Calculations on wurtzite InP [P6$_{3}$mc] (uniaxial strain ε = -0.8% along [11-20]) with HSE06 hybrid DFT yield a lattice constant a of 4.168 Å, a lattice constant c of 6.843 Å, a density of 4.730 g/cm³, a mean distance to the nearest neighbour of 2.548 Å, a shortest distance from In to its first shell of neighbours of 2.548 Å and a longest distance from In to its first shell of neighbours of 2.560 Å. Experimentally, InP (P63mc) has a = 4.142, c = 6.801 Å (nanostructure, X-ray diffraction). Experimentally, unstrained InP (F-43m) has a density of 4.79 g/cm³ (300 K).

Calculations on Cu$_{2}$Co$_{2}$PtNi [P4/mmm] ((001)-plane biaxial strain: -1%) with SevenNet-l3i5 (machine-learned potential) (remark: without LO-TO splitting) yield a highest zone-center phonon frequency of 305 cm⁻¹.

With HSE06+D3(BJ), we obtain for Zr$_{4}$Te$_{7}$Se [P3m1] a calculated band gap of 0.00 eV.

Calculations on ZrRuCuZn [Pmmm] with r2SCAN+rVV10 yield a density of states within about 0.2 eV of the Fermi level of 0.640 states/eV per atom and a mean Fermi velocity of 3.939 10⁵ m/s.

With r2SCAN meta-GGA, we obtain for Na$_{4}$SiCN$_{4}$ [C2/m] (remark: doubtful) a hole mass (harmonic mean over directions) of 2.180 m_e.

With DFT (PBEsol), we obtain for Cs$_{2}$RbRhF$_{6}$ [R-3] a static dielectric constant of 8.5.

With HSE06 hybrid DFT, we obtain for MgTiGa2 [P4/mmm] (+1.6% uniaxial strain along [001]) a lowest optical phonon at the zone centre (negative if imaginary) of 151.4 cm⁻¹.

Calculations on LaMoN$_{3}$ [Pmc2$_{1}$] with r2SCAN meta-GGA (remark: without LO-TO splitting) yield a highest zone-center phonon frequency of 930 cm⁻¹.